SevenNet-l3i5 (machine-learned potential) gives tetragonal La2Sc2In2O in I4/mmm, no. 139 a C44 of 7.55 GPa, a polycrystalline Poisson's ratio ν (Hill average) of 0.387, a longitudinal sound velocity vl (polycrystalline) of 3.813 km s⁻¹, a polycrystalline transverse sound velocity of 1.636 km s⁻¹ and a θD from elastic constants of 188.6 K. rev-vdW-DF2 gives rhombohedral Ag2TeCl6 in R-3, no. 148 (ordered, space group R-3, 33% unlike pairs) a ΔEf of -0.63 eV atom⁻¹. AM05 gives monoclinic Y5ScNi2Zn4 in C2/m, no. 12 (+3% isotropic strain within the (001) plane) an electronic DOS in a window of about ±0.4 eV centered on the Fermi energy of 0.766 states/eV per atom. DFT-HSE06 gives monoclinic In2O3 in C2/m, no. 12 (using the Sc2O3 cell parameters) a calculated minimum direct energy gap of 2.884 eV. As measured, unstrained In2O3 (Ia-3) has a band gap of 2.6 eV. DFT-PBEsol gives tetragonal CoNi6Sb in P4/mmm, no. 123 (-0.5% isotropic strain within the (110) plane) a V/N of 11.4 A^3/atom. DFT-PBEsol gives D022 VAl3 in I4/mmm, no. 139 a V/N of 14.4 A^3/atom. HSE06+D3(BJ) gives C5H4I2OS2 in C2/c a ΔEf of -0.16 eV atom⁻¹. DFT-r2SCAN gives trigonal Fe2Mn in P-3m1, no. 164 a net spin moment of 3.00 Bohr magnetons per atom. DFT-PBEsol gives tetragonal LiVPt2 in P4/mmm, no. 123 (remark: doubtful) a bulk modulus of 129 GPa. DFT-PBEsol gives monoclinic Ag8SbP2 in C2/m, no. 12 (using the Pd8SbP2 cell parameters) an electronic DOS in a window of about ±0.4 eV centered on the Fermi energy of 0.247 states/eV per atom. rev-vdW-DF2 predicts that monoclinic TaTe2 in C2/m, no. 12 ((100) plane strained biaxially by +3%, remaining dimensions unchanged) has an electronic DOS in a window of about ±0.2 eV centered on the Fermi energy of 0.418 states/eV per atom, an elastic strain energy of 14.57 meV/atom and an avg. in-plane stress (+ = tension) of 2.724 GPa. DFT-PBEsol gives orthorhombic Sc4GeSe3 in Cmmm, no. 65 a V/N of 19.9 A^3/atom. DFT (LDA) gives ZrTi3Ge2 in Fmm2 (+2.4% uniaxial strain along [100]) a calculated VBM–CBM gap of 0.00 eV. DFT-HSE06 gives tetragonal Dy2CuGa in P4/mmm, no. 123 (uniaxial strain ε = -0.75% along [001]) (remark: not the ground state) a net spin moment of 2.62 Bohr magnetons per atom. PBEsol+SOC predicts that cubic NpGa3 in Pm-3m, no. 221 has a maximum site-projected spin moment of 3.357 μ_B and a maximum absolute m_orb over all atomic sites of 2.475 μ_B. When NpGa3 (Pm-3m) is measured, the ordered moment is 1.5 μB (for Np, Mössbauer spectroscopy). PET-OMat-S (machine-learned potential) gives monoclinic Cr3Ge5Se2Te6 in Cm, no. 8 a bulk modulus of 40 GPa. r2SCAN-L predicts that FeZn3O4 in Amm2 (spins up-up-down) has a net spin moment of 0.18 Bohr magnetons per atom. DFT-r2SCAN gives rhombohedral HgAlSbSe in R3m, no. 160 (remark: without LO-TO splitting) a top zone-centre optical mode of 352 cm⁻¹. PET-OMat-S+D3(BJ) (machine-learned potential) predicts that triclinic C36H32O4 in P-1, no. 2 (remark: doubtful: the cell isn't fully relaxed) has a V/N of 9.1 A^3/atom. As measured, C36H32O4 (P-1) has a volume of 9.74 Å³/atom (293 K, diffraction). BEEF-vdW gives cubic ScB12 (at p = 1.5 GPa) an electronic DOS in a window of about ±0.4 eV centered on the Fermi energy of 0.081 states/eV per atom. DFT-PBEsol gives SnGe3S4 in Pmmm (remark: without LO-TO splitting) a top zone-centre optical mode of 240 cm⁻¹. SCAN gives orthorhombic PtAgCuAl in Pmmm, no. 47 (+0.8% isotropic strain within the (001) plane) an electronic DOS in a window of about ±0.2 eV centered on the Fermi energy of 0.338 states/eV per atom and an average electron speed at the Fermi level of 7.730 10⁵ m/s. DFT-r2SCAN predicts that Ti5Co2 in C2/c (+1% uniaxial strain along [010]) has a maximum first-shell bond length around cobalt of 2.888 Å. PBEsol+DMFT gives tetragonal Mg3Co4Ga in P4/mmm, no. 123 a largest long-lived d-shell local moment in the paramagnetic state of 0.582 μ_B, a largest instantaneous d-shell magnetic moment of 1.374 μ_B and a quasiparticle mass renormalization of 2.071.